First-principles data

| compound | space group | case | method | remark | result | expt. |
|---|---|---|---|---|---|---|
| (011̄8)-oriented YBiSc₂(BO₃)₄ surface | R3̄, #148 | - | DFT (r2SCAN) | - | surface energy γ 0.77 J/m² | - |
| Ac₂AsSe | R3̄m, #166 | - | DFT (r2SCAN) | - | compression modulus 65 GPa | - |
| ZrTa2O7 | C2/c | interstitial H | r2SCAN, against HSE06's band edges | - | donor ionization energy 0.51 eV; EA − EV 4.34 eV; deepest defect level measured from the nearest band edge 0.51 eV; formation energy of H_i⁺ at the VBM relative to H₂ gas -2.49 eV | - |
| SrAg₂Sn₂Cl₈ | Pnn2, #34 | - | r2SCAN+rVV10 | - | magnetization M 0.00 μB/atom | - |
| Sn₉Sb₆OSe₂ | P1, #1 | - | DFT (r2SCAN) | - | magnetization M 0.00 μB/atom | - |
| SrBe₄SnO₇ | F4̄3m, #216 | - | hybrid DFT (HSE06) | - | calculated bandgap energy 6.02 eV | - |
| Sr₃Ir₈Ge₇Si | Amm2, #38 | - | DFT (r2SCAN) | - | compression modulus 108 GPa | - |
| Ta3Ni4Pt2 | Immm | - | DFT (r2SCAN) | - | magnetization M 0.00 μB/atom | - |
| Ba4WO7 | C2/c | (001) surface | DFT (r2SCAN) | - | surface energy γ 0.75 J/m² | - |
| Si₃₁P₂Se₃₁S₃₂ | P1, #1 | - | vdW-DF3-opt2 | - | magnetization M 0.00 μB/atom | - |
| RbGa₄O(OH)₃F₈ | P1, #1 | - | hybrid DFT (HSE06) | - | calculated bandgap energy 4.83 eV | - |
| CuAu2O4 | I41/a | (100) surface | r2SCAN+U+rVV10 | may be polar | surface energy γ 1.48 J/m² | - |
| Ba₃CaMgSi₂N₆ | Cc, #9 | gap: HSE06, wavelength: 589, thickness: 500 | r2SCAN with independent particles and HSE06's gap, at 589 nm | - | n at 589 nm (for ħω < direct Eg) 2.35; birefringence at 589 nm (if below the direct band gap) 0.033 | - |
| PdAuRe₂N₄ | P6̄m2, #187 | reaction: release_N2 | the RPA on a reaction (on r2SCAN's orbitals) | - | energy required to liberate one N₂ molecule at the RPA level -0.48 eV per molecule | - |
| Ba₃SnP₃ | P2₁/c, #14 | - | r2SCAN+rVV10 | - | formation enthalpy -1.12 eV per atom | - |
| PtGe₃O₈ | C2/m, #12 | - | DFT (r2SCAN) | - | volume 9.7 A^3/atom | - |
| Mo₃Se₃I | R3̄, #148 | - | DFT (r2SCAN) | - | formation enthalpy -0.59 eV per atom | - |
| Nb4TlS2 | I4/mmm | - | DFT (r2SCAN) | - | magnetization M 0.00 μB/atom | - |
| ZnS | Pa-3 | - | r2SCAN+rVV10 | - | volume 17.9 A^3/atom | ZnS (10-layer polytype, P63mc): volume 19.76 Å³/atom (diffraction) |
| Pt9Al | P-1 | - | DFT (r2SCAN) | - | mass per unit volume 19.60 g/cc; energy relative to competing phases 29 meV per atom; energy of cohesion 5.73 eV per atom; density of states at the Fermi level 1.22 per eV per atom | - |
| BaRuO₃ (barium ruthenate) | P6₃/mmc, #194 | no spin | DFT (r2SCAN) | - | mass per unit volume 6.61 g/cc; energy of cohesion 5.36 eV per atom; density of states at the Fermi level 0.756 per eV per atom | - |
| ReTe₂ (rhenium ditelluride) | P1̄, #2 | - | hybrid DFT (HSE06) | - | calculated bandgap energy 0.81 eV | - |
| Ac₃S₄ | I4̄3d, #220 | - | DFT (r2SCAN) | - | volume 26.5 A^3/atom | - |
| Hf₆Ta₃Sn₄C₆ | R3̄m, #166 | - | DFT (r2SCAN) | - | mass per unit volume 12.07 g/cc; energy relative to competing phases 72 meV per atom; energy of cohesion 7.07 eV per atom; density of states at the Fermi level 0.30 per eV per atom | - |